First-principles data

cubic CoAl [P2<sub>1</sub>3] / DFT-PBEsol / volume 11.7 Å³/atom
orthorhombic WMo<sub>2</sub>N<sub>3</sub> [Cmc2<sub>1</sub>], ε<sub>biax</sub> = +0.75% in the (001) plane / PET-OMAD-S (machine-learned potential) / volume 9.9 Å³/atom
A15 Nb<sub>3</sub>Si, P = 8 GPa / DFT-PBEsol / volume 15.6 Å³/atom; vs experimental value: Nb3Si (Pm-3m) at ambient pressure: volume 18.79 Å³/atom (diffraction)
tetragonal Sm<sub>4</sub>Co<sub>3</sub>Ga<sub>16</sub> [P4/mmm] / DFT-PBE / volume 18.1 Å³/atom; vs experimental value: volume 17.81 Å³/atom (293 K, diffraction)
monoclinic ScNb<sub>3</sub> [P2/m], under uniaxial strain of -2% in the [100] direction / DFT-PBEsol / volume 18.3 Å³/atom
hexagonal FeVN<sub>2</sub>Cl<sub>2</sub> [P-6m2], under uniaxial strain of -2% in the [1-100] direction / rev-vdW-DF2 / volume 15.2 Å³/atom
monoclinic ordered Ga<sub>0.5</sub>Al<sub>0.5</sub>P<sub>0.25</sub>As<sub>0.75</sub> [Cm] / MACE-MPA-0 (machine-learned potential) / volume 22.8 Å³/atom
Sn3Ge2SiN8 [Pm], -0.75% uniaxial strain along [100] / SevenNet-l3i5 (machine-learned potential) / volume 14.3 Å³/atom
rhombohedral SrAl<sub>2</sub>TiO<sub>6</sub> [R32] / SevenNet-l3i5 (machine-learned potential) / volume 10.3 Å³/atom
tetragonal ordered Al<sub>2</sub>BiAs<sub>0.5</sub>Sb<sub>0.5</sub> [P-42m] / DFT (LDA) / volume 28.0 Å³/atom
tetragonal Cs<sub>2</sub>ZnF<sub>4</sub> [I4/mmm], P = 2 GPa / DFT-PBEsol / volume 17.7 Å³/atom
TaMoIn6 [P4/mmm], +0.5% biaxial strain in the (100) plane / DFT-PBE / volume 21.1 Å³/atom